Calculated properties

Formula & Space group & experiment & Functional & Volume per atom [A^3/atom] \\
\hline
PtV₂Te₃ & C2/m, monoclinic & - & r2SCAN+rVV10 & 25.0 \\
ordered MgSe₀.₆S₀.₄ & R3̄m, rhombohedral & - & r2SCAN+rVV10 & 19.1 \\
rock-salt MnO & - & volume = 10.96 Å³/atom (diffraction) & r2SCAN+U & 11.0 \\
Cu₅NiAl₆Se₁₀S₂ & Pmm2, orthorhombic & - & DFT (r2SCAN) & 20.9 \\
Cu₂ZrO₄ & I4₁/a, tetragonal & - & r2SCAN+rVV10 & 10.1 \\
SrCa2CuFe2O7 & P4/mmm & - & r2SCAN+U & 12.1 \\
Mo3Mn2Ru4Zn2Al & I4/mmm & - & DFT (r2SCAN) & 14.0 \\
ZrAg₄As₃ & I4/mmm, tetragonal & - & r2SCAN+rVV10 & 19.8 \\